Calculated properties

MgZn3S3Te (P3m1), sheared by +4.5% between the [0001] and [1-100] axes | r2SCAN meta-GGA | harmonic mean of the directional hole effective masses 0.329 m_e | E(ε) − E(0) 2.934 meV atom⁻¹ | stress in shear 0.861 GPa
Ga4AsTe3 (Cmmm) | PET-OMAD-S (machine-learned potential) | lowest q = 0 optical phonon frequency ν_opt (minus sign if imaginary) 26.99 1/cm
CsGa5S8 (C2/m) | r2SCAN meta-GGA | V/N 23.4 Å^3/atom
HoFe3Cu2 (P6/mmm) | PBEsol+DMFT | largest screened d-shell local moment in the paramagnetic phase 1.499 μB | max. d-shell μ_inst 2.228 μB | mass enhancement factor 3.170
Co3Fe (P6_3/mmc) | TPSS | DOS within ~0.2 eV of EF 1.109 states/eV per atom | degree of spin polarisation around EF -72.37 % | maximum atom-resolved spin moment 2.523 μB
K2CaTiSe4 (P-1), P-1 order | r2SCAN0 | calculated energy gap 2.77 eV
c-BAs | GFN1-xTB (tight binding) | harmonic mean of the directional hole effective masses 0.201 m_e
Zn3HgSe4 (Fmm2), Amm2 ordered phase | SevenNet-0 (machine-learned potential) | G_VRH 17.51 GPa | Hill-averaged Young's modulus 47.19 GPa | maximum zone-centre vibrational frequency of the computational cell 201.2 1/cm | E − E(Pmm2 ordering) -0.761 meV atom⁻¹ | Poisson's ratio (Voigt–Reuss–Hill average) 0.348 | vL (polycrystal) 3.584 km s⁻¹
4H-ZnS, [0001] axis strained uniaxially by +1% | GGA-PBEsol (remark: without LO-TO splitting) | top zone-centre optical mode 335 1/cm [experiment: unstrained ZnS (F-43m): highest zone-centre phonon 277 cm⁻¹ (Raman scattering at room temperature)]
C6HBr2N3O6 (C2), 4.5 GPa | r2SCAN+D3(BJ) | a 9.757 Å | b 7.685 Å | c-axis lattice parameter 5.797 Å | crystal density 2.930 g cm⁻³ | mean nearest-neighbour distance 1.319 Å | minimum first-shell coordination distance d_min of C 1.075 Å [experiment: C6HBr2N3O6 (C2): a = 10.404, b = 8.095, c = 6.319 Å (296.2 K, X-ray diffraction, on the paper's own axes)]
VSeS (Pm), (001)-layered antiferromagnetic order | HSE06+D3(BJ) | maximum atom-resolved spin moment 1.427 μB
FeV2S6 (C2/m) | PBEsol+DMFT | largest screened d-shell local moment in the paramagnetic phase 0.306 μB | max. d-shell μ_inst 1.769 μB | mass enhancement factor 1.232
CO2 (P4_2/mnm) | r2SCAN meta-GGA | ΔE (vs. Cc phase) 1034 meV atom⁻¹
BaYAlO4 (Imma), at the lattice parameters of BaScAlO4 | HSE06 hybrid DFT | calculated direct band gap 4.347 eV
Sr2NiPtO6 (P-3m1) | WC | effective mass of electrons 1.24 m_e
Sr3PbCu2O6 (P1), Cm ordered phase | r2SCAN meta-GGA | calculated energy gap 0.00 eV
KNp2S6 (Immm) | r2SCAN meta-GGA | formation enthalpy -1.58 eV/atom
Nb2PbO6 (C2/c) | r2SCAN meta-GGA (remark: doubtful) | harmonic mean of the directional hole effective masses 1.395 m_e
Pd3Si4 (C2/m), +2% biaxial strain in the (100) plane | SevenNet-0 (machine-learned potential) | V/N 16.3 Å^3/atom
Al5B2P2As5 (R3m), ε_biax = +2% in the (0001) plane | SCAN | harmonic mean of the directional hole effective masses 0.292 m_e
Mo3Pt4Co (Cmm2) | OFR2 | V/N 14.6 Å^3/atom
Mg5ZnSe3Te3 (P3m1), ε_biax = +0.75% in the (11-20) plane | PET-MAD-S 1.6 (machine-learned potential) | E(ε) − E(0) 0.677 meV atom⁻¹ | mean in-plane normal stress in the tension-positive convention 0.508 GPa
Sb2AsS2 (C2/m), ε_biax = +2.25% in the (001) plane | HSE06+D3 | calculated direct band gap 0.725 eV | E(ε) − E(0) 5.075 meV atom⁻¹ | mean in-plane normal stress in the tension-positive convention 1.503 GPa
L10 FeNi (P4/mmm) | N12-SX | DOS within ~0.2 eV of EF 0.353 states/eV per atom | degree of spin polarisation around EF -44.88 % | maximum atom-resolved spin moment 2.810 μB [experiment: FeNi (alloy, Fm-3m): ordered moment 2.6 μB (for Fe, neutron diffuse scattering)]
MgLi2SnSe4 (I-4) | r2SCAN meta-GGA | effective mass of electrons 0.35 m_e
Zn2Hg3Te5 (I-4m2) | B3LYP | calculated energy gap 0.95 eV
KBe4As3 (P4/mmm) | r2SCAN meta-GGA | effective mass of electrons 0.40 m_e
TaAs2 (C2/m), uniaxially strained by +3% along [010], zero transverse strain | GGA-PBEsol | E(ε) − E(0) 11.06 meV atom⁻¹ | σ (uniaxial, tension positive) 6.493 GPa
InTlF6 (R-3) | N12-SX | effective mass of electrons 0.52 m_e
HfTiO4 (Pm), at the lattice parameters of HfZrO4 | HSEsol | calculated direct band gap 4.047 eV | harmonic mean of the directional hole effective masses 1.175 m_e
PbBr4 (C2/c), 8 GPa | GW (G₀W₀@HSE06) | calculated energy gap 2.31 eV
GaBPAs (Pmm2) | evGW0@r2SCAN | calculated direct band gap 1.171 eV